Computed values

[PBEsol+D3(BJ)] Zn3Cd3S4Se2 (P1) (remark: doubtful: it includes the strain energy of another functional's geometry): heat of formation = -0.6 eV atom⁻¹
[MACE-MPA-0 (machine-learned potential)] Ag₃Cd₂BiO₆ (C2/m, no. 12): heat of formation = -0.8 eV atom⁻¹
[r2SCAN+D3(BJ)] RuSe₂ (C2/m, no. 12): heat of formation = -0.4 eV atom⁻¹; vs measured: RuSe2 (Pa-3): formation enthalpy -162.1 kJ/mol, or -0.5599 eV/atom (298.15 K, static decomposition pressures)
[MACE-MPA-0 (machine-learned potential)] CuBiO3 (P21/c): heat of formation = -1.0 eV atom⁻¹
[HSE06] Cs₃KNiO₄ (Cm, no. 8): heat of formation = -1.0 eV atom⁻¹
[PET-MAD-S 1.6 (machine-learned potential)] Sc₂SbS (Pnma, no. 62): heat of formation = -1.6 eV atom⁻¹
[r2SCAN+D3(BJ)-ATM] Ta₄Ru₃Al (P4/mmm, no. 123): heat of formation = -0.3 eV atom⁻¹
[PBEsol] Hf₂ScPt₂Ag₃ (Amm2, no. 38): heat of formation = -0.6 eV atom⁻¹
[PET-OMAD-S+D3(BJ) (machine-learned potential)] In₆PAs₅ (R3, no. 146): heat of formation = -0.1 eV atom⁻¹
[MACE-MPA-0 (machine-learned potential)] Sn2SeSO10 (C2): heat of formation = -1.3 eV atom⁻¹
[r2SCAN+D3(BJ)-ATM] hexagonal BaTiO₃: heat of formation = -3.4 eV atom⁻¹; vs measured: BaTiO3 (P4mm): formation enthalpy -1659.8 kJ/mol (298 K)
[r2SCAN] ordered Mg₀.₅Zn₀.₅Se (Pna2₁, no. 33): heat of formation = -1.1 eV atom⁻¹
[PBEsol] AgBiSTe (P4/nmm, no. 129): heat of formation = -0.2 eV atom⁻¹
[PBEsol] Ca2Ni4Al3Ga (C222): heat of formation = -0.4 eV atom⁻¹
[r2SCAN] Pb₃Sc₄O₉ (R3̄m, no. 166): heat of formation = -2.8 eV atom⁻¹
[PBEsol] Hf₂Co₂In (P4/mbm, no. 127): heat of formation = -0.4 eV atom⁻¹